crystal & symmetry & system & theory & remark & result & expt. \\
\hline
SrCa3La2Sb2O12 & P1 & - & r2SCANh & - & mean atomic volume 13.8 Å³ per atom & - \\
Mg4Ga2N & I4_1/amd & - & r²SCAN & - & theoretical band-gap energy 0.00 eV & - \\
Pr2SeS2 & P-3m1 & - & HSE06 & 4f moments left out & net spin moment 0.00 μB per atom & - \\
TlFeF6 & R-3 & - & r²SCAN & - & G 22 GPa; elastic modulus 51 GPa & - \\
L21 Ni2TaAl & - & - & r²SCAN & - & superconducting gap variation over the Fermi surface (r2SCAN) 36 %; ξ_clean (r²SCAN) 71 nm; λL (clean limit, r2SCAN) 64 nm; twice the first moment of the Eliashberg function α²F(ω) 124.8 meV²; r2SCAN logarithmically averaged phonon energy ħω_log 8.6 meV & - \\
Mg4CdSe5 & R3m & temperature: 300 & Boltzmann equation in PET-MAD, on a structure that the potential relaxed and DFT didn't & - & κC/(κP + κC) at 300 K (phonon BTE, ML potential) 1.15 %; relative weight of the four-phonon channel in the scattering of phonons that carry heat, from MLIP-based Boltzmann transport at 300 K 14.4 %; Λ50 at 300 K (phonon BTE, MLIP) 56.9 nm; MLIP lattice thermal conductivity in the a direction at 300 K from the phonon BTE 11.32 W/(m·K); lattice thermal conductivity κb at 300 K from BTE calculations with an ML potential 11.32 W/(m·K); MLIP-based BTE lattice thermal conductivity along c at 300 K 5.31 W/(m·K) & - \\
kotoite-type Mg3(BO3)2 & - & - & HSE06 & - & mean atomic volume 9.3 Å³ per atom & volume 9.29 Å³/atom (diffraction) \\
BiIrS & P213 & - & HSE06 & - & theoretical band-gap energy 1.41 eV & - \\